DFT (r2SCAN) run on TiAs (space group P-6m2), -1% biaxial strain in the (0001) plane (remark: without LO-TO splitting) finished: highest optical phonon frequency at Γ = 260 cm⁻¹
PET-MAD-S 1.6+D3(BJ) (machine-learned potential) run on LaSO (space group Cmce) finished: average lattice thermal conductivity at 300 K = 8.510 W/(m·K), κ_l,avg (300 K, no isotope scattering) = 8.525 W/(m·K)
DFT (PBEsol) run on In2Al2PSb3 (space group R3m) finished: K_0 = 52 GPa
TASK run on beta-tellurium trioxide, under 2 GPa finished: calculated minimum direct band gap = 2.521 eV
DFT (PBEsol) run on V4Ni (space group C2/m), -1.5% biaxial strain in the (001) plane finished: average DOS within approximately ±0.2 eV of the Fermi level = 1.205 states/eV per atom, ΔE vs. the undeformed cell = 4.952 meV per atom, average in-plane stress (tensile positive) = -4.008 GPa
r²SCAN+rVV10 run on HfSnPtSe₃S₃ (space group P1, No. 1) finished: volume = 24 Å3/atom
DFT (r2SCAN) run on BaB₂HfO₆ (space group R3̄, No. 148) finished: lowest zone-center optical phonon frequency (negative if imaginary) = 75.74 cm⁻¹
DFT (r2SCAN) run on 15R-zinc sulfide, +3% biaxial strain parallel to (0001) (remark: doubtful: a label or description may not fit the structure that was computed) finished: a = 3.921 Å, lattice parameter c = 46.00 Å [observed: unstrained ZnS (15R, R3m): a = 3.82, c = 46.8 Å (hexagonal axes)]
r²SCAN+D3(BJ)-ATM run on AgCdScSe₃ (space group Cm, No. 8) (remark: doubtful) finished: directionally averaged hole effective mass (harmonic mean) = 0.654 m_0
MACE-MPA-0 (machine-learned potential) run on ScPt₂Cd (space group I4̄m2, No. 119) finished: K_0 = 141 GPa
DFT (r2SCAN) run on ThCr2Si2-type LaNi₂As₂, -1.5% biaxial strain parallel to (001) finished: out-of-plane strain normal to (001) = 3.047 %
BEEF-vdW run on LaBiFe₂O₆ (space group R32, No. 155) finished: volume = 12 Å3/atom
PET-OMat-S (machine-learned potential) run on SiGe (space group Imm2, No. 44), ε_biax = -2.4% in the (001) plane, all other strains zero finished: lowest zone-center optical phonon frequency (negative if imaginary) = 89.95 cm⁻¹
PET-OMat-S (machine-learned potential) run on Zn2SiO4-III (space group Pnma) finished: volume = 13 Å3/atom [observed: Zn2SiO4 (R-3): volume 12.42 Å³/atom (diffraction)]
DFT (PBEsol) run on Cu₂HfBr₆ (space group R3̄, No. 148) finished: mean electronic dielectric constant ε_∞ = 5.672, zero-frequency electronic refractive index (directional average) = 2.382
hybrid DFT (HSE06) run on Mo₂RhCo (space group Pmmm, No. 47), under uniaxial strain of +3.6% in the [001] direction finished: volume = 14 Å3/atom
PBEsol+DMFT run on half-Heusler TaRuSb finished: maximum dynamically screened moment of a d shell in the paramagnetic state = 0.023 Bohr magnetons, largest instantaneous d-shell moment m_inst = 1.439 Bohr magnetons
DFT (PBEsol) run on ruthenium aluminide (space group I4₁/amd, No. 141) finished: ΔH_f = -0.3 eV atom⁻¹ [observed: RuAl (Pm-3m): formation enthalpy -120 kJ/mol]
hybrid DFT (HSE06) run on HfPdGa (space group P6̄m2, No. 187) finished: volume = 17 Å3/atom [observed: HfPdGa (P-62c): volume 16.99 Å³/atom (293 K, diffraction)]
PET-OMAD-S (machine-learned potential) run on ZrSi3CGe3 (space group Amm2) finished: volume = 16 Å3/atom
DFT (r2SCAN) run on MgLu₃O (space group Pm3̄m, No. 221) (remark: without LO-TO splitting) finished: highest optical phonon frequency at Γ = 367 cm⁻¹
hybrid DFT (HSE06) run on ScHfAl₄ (space group F4̄3m, No. 216) finished: average DOS within approximately ±0.2 eV of the Fermi level = 0.261 states/eV per atom, arithmetic mean of the Voigt and Reuss shear moduli = 93.40 GPa, polycrystalline Young's modulus (Hill) = 218.2 GPa, single-crystal elastic constant C11 = 248.6 GPa, single-crystal elastic constant C12 = 39.91 GPa, single-crystal elastic constant C44 = 86.75 GPa
hybrid DFT (HSE06) run on Cu3AgCl4 (space group I-42m), +1.6% biaxial strain in the (001) plane finished: calculated minimum direct band gap = 2.158 eV, ΔE vs. the undeformed cell = 0.864 meV per atom, average in-plane stress (tensile positive) = 0.393 GPa
M08-SO run on trisodium phosphate (space group I4̄2m, No. 121) finished: calculated minimum direct band gap = 8.359 eV